Computed values

| Formula | Symmetry | System | Functional | Remark | Result | experimental value |
|---|---|---|---|---|---|---|
| Mn3Ru3Sn2 | P4mm | on the lattice of Mn3Co3Sn2 | DFT (PBE) | - | theoretical energy band gap 0.00 eV | - |
| rhombohedral GeTe | - | - | MACE-MPA-0 (machine-learned potential) | - | c<sub>44</sub> 13.77 GPa; VRH Poisson's ratio 0.292; v<sub>L</sub> (polycrystal) 2.957 km s⁻¹; speed of sound (shear waves, polycrystal) 1.602 km s⁻¹; Debye temperature from elastic wave velocities 174.1 K | Poisson's ratio 0.25 (rhombohedral, ceramic, 300 K, derived from ultrasonic sound velocities), longitudinal speed of sound 3.3 km/s (polycrystal, resonant ultrasound spectroscopy), transverse speed of sound 1.8 km/s (polycrystal, resonant ultrasound spectroscopy), Debye temperature 166 K (calorimetric, from liquid-helium-range heat capacity) |
| MgZnSn<sub>2</sub>O<sub>6</sub> | R3 | - | rigid-ion Morse (force field) | without LO-TO splitting | highest Γ-point phonon frequency 753 cm-1 | - |
| bcc Fe | Im-3m | - | DFT (PBEsol) | - | ρ 8.455 g cm⁻³; mean nearest-neighbor separation 2.424 Å; lattice parameter along the a axis 2.799 Å; mean Fe-site bond distance (CN = 8) 2.424 Å | density 7.86 g/cm³ (pure), a = 2.94 Å (δ, bcc, phase stable above 1400 C) |
| V | Im-3m | - | DFT (PBE) | - | lattice parameter along the a axis 2.998 Å; ρ 6.277 g cm⁻³; mean nearest-neighbor separation 2.597 Å | a = 3.039 Å (293 K), density 6.07 g/cm³ (288 to 293 K) |
| Al<sub>2</sub>O<sub>3</sub> | R-3 | +2% uniaxial strain along [0001], other dimensions held | DFT (PBEsol) | - | theoretical energy band gap 5.62 eV | unstrained Al2O3 (R-3c): band gap 8.8 eV |
| CdZn<sub>3</sub>Te<sub>4</sub> | P3m1 | +2.4% biaxial strain in the (0001) plane, other dimensions held | DFT (PBEsol) | doubtful | ε<sub>∞</sub> (isotropic average) 9.298; directionally averaged long-wavelength refractive index 3.049 | - |
| ceria (CeO<sub>2</sub>) | Fm-3m | - | DFT (PBE) | without LO-TO splitting | highest Γ-point phonon frequency 417 cm-1 | highest zone-centre phonon 465 cm⁻¹ (fluorite) |
| IrNi<sub>2</sub>Cu | P4/mmm | - | DFT (PBE) | - | average volume per atom 12.2 A^3/atom | - |
| SnSi5C6 | R3 | +1.6% biaxial strain in the (0001) plane | DFT (PBE) | - | theoretical minimum vertical band gap 2.848 eV | - |
| Se | C2/m | - | DFT (PBE) | - | ρ 5.653 g cm⁻³; mean nearest-neighbor separation 2.678 Å; lattice parameter along the a axis 6.946 Å; unit-cell parameter b 3.872 Å; c lattice constant 5.178 Å; interaxial angle β in the conventional cell 91.87 degrees | Se (hexagonal (metallic), P3121): density 4.79 g/cm³ |
| ScCuF<sub>4</sub> | R-3m | - | PW91 | - | effective mass of electrons 0.62 mₑ | - |
| ZrMo<sub>2</sub>O<sub>8</sub> | - | 2D form | r2SCAN meta-GGA | - | ionisation energy 9.20 eV | - |
| Hg6S2Se3Te | P3m1 | - | DFT-LDA | - | lowest zone-center optical phonon frequency (negative if imaginary) 14.80 cm-1 | - |
| LaTiY<sub>2</sub>O<sub>6</sub> | P3m1 | - | MACE-MPA-0 (machine-learned potential) | - | average volume per atom 13.6 A^3/atom | - |
| Ta2TiMoC2 | P3m1 | - | r2SCAN meta-GGA | - | formation energy per atom -0.61 eV per atom | - |
| monoclinic InSe | - | +3.6% biaxial strain in the (001) plane | PET-MAD-S 1.6+D3(BJ) (machine-learned potential) | - | lowest zone-center optical phonon frequency (negative if imaginary) 54.53 cm-1 | - |
| SiSn | P6<sub>3</sub>/mmc | - | TASK | - | theoretical energy band gap 0.79 eV | - |
| hexagonal CdSe | - | - | DFT (PBE) | - | bulk modulus B 45 GPa | bulk modulus 55 GPa |
| Ga<sub>2</sub>AsSb | Cm | - | DFT (PBE) | doubtful: it includes the strain energy of another functional's geometry | formation energy per atom 0.02 eV per atom | - |
| GaAlN<sub>2</sub> | P3m1 | +1% biaxial strain in the (0001) plane | DFT (PBE) | doubtful: it includes the strain energy of another functional's geometry | elastic strain energy -1.420 meV per atom | - |
| SnPt<sub>3</sub>Se<sub>8</sub> | C2/m | +2% biaxial strain in the (100) plane, other dimensions held | PBE+D3(BJ) | - | mean nearest-neighbor separation 2.567 Å; smallest first-neighbour distance of selenium 2.546 Å; longest Se–X distance (X = first-shell neighbor) 2.744 Å | - |
| Zn4TeSSe2 | P3m1 | -1% biaxial strain in the (0001) plane | Stillinger-Weber (force field) | - | average volume per atom 23.4 A^3/atom | - |
| Nb<sub>3</sub>VC<sub>2</sub> | P3m1 | +1.5% shear strain between [1-100] and [11-20] | MACE-MPA-0 (machine-learned potential) | without LO-TO splitting | highest Γ-point phonon frequency 571 cm-1 | - |
| CoPtCu<sub>4</sub> | R-3m | - | r2SCAN meta-GGA | doubtful: it includes the strain energy of another functional's geometry | formation energy per atom 0.43 eV per atom | - |
| ZrGeO<sub>4</sub> | P-4m2 | at 12 GPa | DFT (PBE) | - | theoretical minimum vertical band gap 1.356 eV | - |
| Na<sub>2</sub>CuF<sub>4</sub> | P2<sub>1</sub>/c | +2% uniaxial strain along [010] | SCAN | - | maximum atom-resolved spin moment 0.776 Bohr magnetons | - |
| TiN | Fm-3m | on the lattice of ZrN | AM05 | - | c<sub>44</sub> 126.1 GPa; VRH Poisson's ratio 0.130; v<sub>L</sub> (polycrystal) 6.850 km s⁻¹; speed of sound (shear waves, polycrystal) 4.467 km s⁻¹; Debye temperature from elastic wave velocities 640.9 K | unstrained TiN (cubic, Fm-3m): Poisson's ratio 0.19; unstrained TiN (rock-salt (B1), Fm-3m): Debye temperature 636 K |
| Te<sub>3</sub>O<sub>5</sub>Se<sub>4</sub> | Amm2 | on the lattice of W3O5Se4 | HSE06 hybrid DFT | - | theoretical energy band gap 0.00 eV | - |
| Ag<sub>5</sub>CuSn<sub>2</sub> | Pmm2 | +0.75% uniaxial strain along [100] | DFT (PBEsol) | - | N(E) within ~0.2 eV of E<sub>F</sub> 0.264 states/eV per atom; elastic strain energy 0.271 meV per atom; uniaxial stress σ (positive in tension) 0.782 GPa | - |
| TiRh | P4/mmm | +3.6% biaxial strain in the (001) plane | r2SCAN meta-GGA | - | average volume per atom 14.9 A^3/atom | unstrained TiRh (P4/mmm): volume 14.95 Å³/atom (diffraction) |
| InGa<sub>5</sub>N<sub>6</sub> | Cm | -1% biaxial strain in the (001) plane | HSE06@PBE | - | theoretical energy band gap 2.27 eV | - |